Simulation summary

Ag3CdNiSe4 (No. 215), magnetic moments reversed on every other (111) plane by RPBE (remark: doubtful) -> ΔE relative to the ferromagnetic (FM) start -5.06 meV per Ni atom
PbZrSe3 (No. 160) by rev-vdW-DF2 -> electronic density of states near the Fermi level (within about 0.2 eV) 0.200 states/eV per atom
Re2S4Cl5 (No. 1) by DFT (LDA) (remark: doubtful: it includes the strain energy of another functional's geometry) -> formation energy -0.5 eV/atom
ordered Mg0.75Zn0.25O (No. 123), at p = 2.5 GPa by DFT-PBE -> V/N 10 A^3/atom
δ′-NbN (P63/mmc) by DFT-r2SCAN -> V/N 11 A^3/atom; vs lab value: volume 10.55 Å³/atom (diffraction)
ThBiTe (P4/nmm) by DFT-r2SCAN -> electronic density of states near the Fermi level (within about 0.2 eV) 0.464 states/eV per atom, Voigt–Reuss–Hill shear modulus 30.06 GPa, E_Hill 78.84 GPa, elastic modulus C11 98.19 GPa, elastic modulus C12 68.40 GPa, elastic modulus C13 43.08 GPa
Mg3P2 (No. 224), +1.5% (111) biaxial strain by SevenNet-0 (machine-learned potential) (remark: without LO-TO splitting) -> highest phonon wavenumber at q = 0 (without LO–TO splitting) 317 cm⁻¹
SnZnO2 (No. 74) by rev-vdW-DF2 -> V/N 17 A^3/atom
HfFeSe (No. 216), +2.4% [111] uniaxial strain by PET-OMAD-S (machine-learned potential) -> energy difference ΔE with respect to the unstrained lattice 3.768 meV per atom, σ (uniaxial, tension positive) 3.180 GPa
HfGeO4 (No. 150), at p = 0.5 GPa by DFT-r2SCAN -> V/N 21 A^3/atom; vs lab value: HfGeO4 (I41/a) at ambient pressure: volume 10.34 Å³/atom (diffraction)
K2AgCoF6 (No. 225) by DFT-PBE -> electronic density of states near the Fermi level (within about 0.2 eV) 0.991 states/eV per atom, spin polarisation of the electronic states near the Fermi level -69.78 %, largest atomic spin magnetic moment 2.669 μ_B
BaSrBi4O12 (No. 10) by DFT-r2SCAN (remark: doubtful: it includes the strain energy of another functional's geometry) -> formation energy -1.5 eV/atom